{"compound": "B15 Na1", "space_group": "Imma", "method": "r²SCAN+D3", "formation enthalpy [eV atom⁻¹]": -0.08}
{"compound": "russellite Bi₂WO₆", "method": "SCAN", "formation enthalpy [eV atom⁻¹]": -1.74, "measured": "formation enthalpy = -1441 kJ/mol (oxide-melt solution calorimetry)"}
{"compound": "A15 Mo₃Al", "space_group": "Pm-3n", "method": "r²SCAN+D4", "formation enthalpy [eV atom⁻¹]": -0.26}
{"compound": "H3 In1 O3", "space_group": "R-3", "method": "PBE", "formation enthalpy [eV atom⁻¹]": -1.24, "measured": "H3 In1 O3 (Im-3): formation enthalpy = -895 kJ/mol (298 K)"}
{"compound": "rock-salt EuSe", "space_group": "Fm-3m", "method": "r²SCAN+D3", "formation enthalpy [eV atom⁻¹]": -2.36, "measured": "formation enthalpy = -392.5 kJ/mol"}
{"compound": "Cs2ZnGe3Se8", "space_group": "P212121", "method": "vdW-DF3-opt2", "formation enthalpy [eV atom⁻¹]": -0.64}
{"compound": "GaCl3", "space_group": "C2/m", "method": "r²SCAN+rVV10", "formation enthalpy [eV atom⁻¹]": -1.36, "measured": "formation enthalpy = -525 kJ/mol (298 K, thermochemical tables)"}
{"compound": "antifluorite Be2B", "space_group": "Fm-3m", "method": "rVV10", "formation enthalpy [eV atom⁻¹]": 0.07, "measured": "formation enthalpy = -16.7 kcal/mol, or -0.241 eV/atom (298 K)"}
{"compound": "AlB2-type YB₂", "method": "PBE", "formation enthalpy [eV atom⁻¹]": -0.58}
{"compound": "B1 Ni3", "space_group": "Pnma", "method": "PBE", "formation enthalpy [eV atom⁻¹]": -0.26, "measured": "formation enthalpy = -88.9 kJ/mol (orthorhombic, 298 K)"}
{"compound": "cubic BaF₂", "method": "rev-vdW-DF2", "formation enthalpy [eV atom⁻¹]": -4.03, "measured": "formation enthalpy = -1207.1 kJ/mol (298 K)"}
{"compound": "Ba3 O15 Sr2 Ti5", "space_group": "C2/m", "method": "vdW-DF3-opt2", "formation enthalpy [eV atom⁻¹]": -3.39}
{"compound": "Au2 Y1", "space_group": "I4/mmm", "method": "revTPSS", "formation enthalpy [eV atom⁻¹]": -0.82, "measured": "formation enthalpy = -253.8 kJ/mol (high-temperature direct synthesis calorimetry)"}
{"compound": "vulcanite CuTe", "space_group": "Pmmn", "method": "revPBE", "remark": "it relaxed far from the starting structure", "formation enthalpy [eV atom⁻¹]": -0.09, "measured": "formation enthalpy = -23.5 kJ/mol (give or take 0.016, at 298 K, from the electromotive force of cells)"}
{"compound": "half-Heusler HfPtSn", "method": "MS2", "formation enthalpy [eV atom⁻¹]": -0.96}
{"compound": "I2 Mo1", "space_group": "Cmce", "method": "BEEF-vdW", "formation enthalpy [eV atom⁻¹]": -0.35, "measured": "formation enthalpy = -105 kJ/mol"}
{"compound": "rock salt AgF", "space_group": "Fm-3m", "method": "B3LYP", "formation enthalpy [eV atom⁻¹]": -1.20, "measured": "formation enthalpy = -205 kJ/mol (at 298 K, from a thermochemical table)"}
{"compound": "Al2 Ni1 Y1", "space_group": "Cmcm", "method": "PBEsol", "formation enthalpy [eV atom⁻¹]": -0.66}
{"compound": "B2 RhGa", "space_group": "Pm-3m", "method": "PBE0", "formation enthalpy [eV atom⁻¹]": -0.98, "measured": "formation enthalpy = -146.4 kJ/mol (powder, high-temperature direct synthesis calorimetry)"}
{"compound": "beta-SrCN2", "space_group": "R-3m", "method": "rVV10", "formation enthalpy [eV atom⁻¹]": -0.94, "measured": "SrCN2 (phase not stated): formation enthalpy = -72.5 kcal/mol, or -0.786 eV/atom (298 K)"}
{"compound": "tetragonal Na₃PS₄", "method": "HSEsol", "formation enthalpy [eV atom⁻¹]": -1.00}
{"compound": "C2 Lu1 Ni1", "space_group": "Amm2", "method": "vdW-DF-cx", "formation enthalpy [eV atom⁻¹]": -0.40}
{"compound": "Cs2TlAgBr6", "space_group": "Fm-3m", "method": "r²SCAN+D4", "formation enthalpy [eV atom⁻¹]": -1.21}
{"compound": "L12 Fe₃Pt", "space_group": "Pm-3m", "method": "PET-OMATPES (a learned potential that was trained on r²SCAN), at its own relaxed structure and not DFT's", "formation enthalpy [eV atom⁻¹]": -0.16}